When La2WO6 in I-42m is calculated with r2SCAN meta-GGA, the static dielectric constant κ is 14. When Ba3HBr5 in Amm2 is calculated with r2SCAN+rVV10, the formation energy is -2.2 eV per atom. When Sn9P8S in I4/mmm is calculated with DFT (PBEsol), the volume is 21 Å³/atom. We ran r2SCAN meta-GGA on B2 tin antimonide and found that its volume is 27 Å³/atom. Measurements on SnSb (Fm-3m) find a volume of 28.79 Å³/atom (diffraction). We ran HSE06 hybrid DFT on TlIn3Br4 in Amm2 and found that its computed lowest direct bandgap is 1.90 eV. We ran HSE06 hybrid DFT on Hg3TiMoO2F8 in Pc and found that its computed lowest direct bandgap is 3.31 eV. When Ge3Br4Cl2 in P-1 is calculated with r2SCAN meta-GGA, the ε_∞ is 4.67. When ordered Mg0.25Zn0.75O in P3m1 is calculated with a calculation of effective masses (r2SCAN on HSE06's structure, without spin-orbit coupling), the average hole effective mass (r2SCAN) is 2.12 mₑ, the DOS effective mass of electrons m_de is 0.25 mₑ, the smallest principal value of the conduction-band effective mass tensor is 0.25 mₑ, the maximum directional electron effective mass is 0.27 mₑ, the interband spacing to the next-higher band at the electron band edge is 2.43 eV and the m*_DOS,h is 4.53 mₑ. When KLi2In2As3 in P-4m2 is calculated with r2SCAN meta-GGA, the formation energy is -0.6 eV per atom. When K2TiO3 in Cmcm is calculated with HSE06 hybrid DFT, the computed lowest direct bandgap is 5.18 eV. We ran r2SCAN meta-GGA on zircon-type hafnium orthosilicate and found that its net magnetic moment μ is 0.0 μB/atom. When BaIn2Se4 in Pnma is calculated with r2SCAN+rVV10, averaged at 300 K, the ⟨m_h*⟩ is 1.83 mₑ. When ordered LiSn0.5Ge0.5 in I4/mmm is calculated with r2SCAN meta-GGA, the line resistivity at 8 nm linewidth and 300 K (square cross-section, r2SCAN) is 18.3 uOhm cm. When defect chalcopyrite cadmium gallium telluride in I-4 is calculated with r2SCAN+rVV10, averaged at 300 K, the ⟨m_h*⟩ is 0.58 mₑ. We ran DFT (PBEsol) on Ca2Pd3Sb in R-3m and found that its volume is 20 Å³/atom. When thulium oxyselenide in P-3m1 (temperature: 300, carriers: holes, doping: 19) is calculated with r2SCAN's bands with HSE06's correction to the gap (with spin-orbit coupling) (remark: 4f levels left out), the computed band gap in the presence of spin-orbit coupling is 2.91 eV. When Li2PtN in P6/mmm is calculated with r2SCAN+rVV10, for the best-conducting or the mean polarisation, the photon energy at which the imaginary part of the interband dielectric function reaches 1 (highest-conductivity polarization or polarization average) is 0.60 eV and the energy ħω_pl of the lowest plasma resonance (highest-conductivity or mean polarisation) is 4.67 eV. We ran r2SCAN meta-GGA on YFeC in P42/mmc and found that its volume is 16 Å³/atom. We ran DFT (PBE) on PdPtBi in I4/mmm and found that its volume is 20 Å³/atom. When calcium iodide in C2/m is calculated with DD-r2SCANH with spin-orbit coupling, the DD-r2SCANH minimum direct gap minus fundamental gap is 0.21 eV. We ran HSE06 hybrid DFT on CaF2 in Fm-3m and found that its formation energy is -4.1 eV per atom. Experiment gives CaF2 (Fm-3m) a formation enthalpy of -1220 kJ/mol (298 K). We ran r2SCAN+rVV10 on Tl2CdGeTe4 in I-42m and found that its formation energy is -0.3 eV per atom. When monoclinic scandium oxyfluoride in P2_1/c is calculated with r2SCAN meta-GGA, the ε_∞ is 3.51, the min. optical phonon freq. is 88 cm⁻¹, the wavenumber of the highest vibrational mode at the Brillouin zone center with TO–LO splitting is 733 cm⁻¹, the maximum refractive index n over all polarization directions is 1.94 and the largest principal Born effective charge of Sc is 3.99 e. We ran phonons alone in PBEsol, at 300 K on Hf2MoTc in Fm-3m and found that its 300 K mean free path of conduction electrons is 4.4 nm.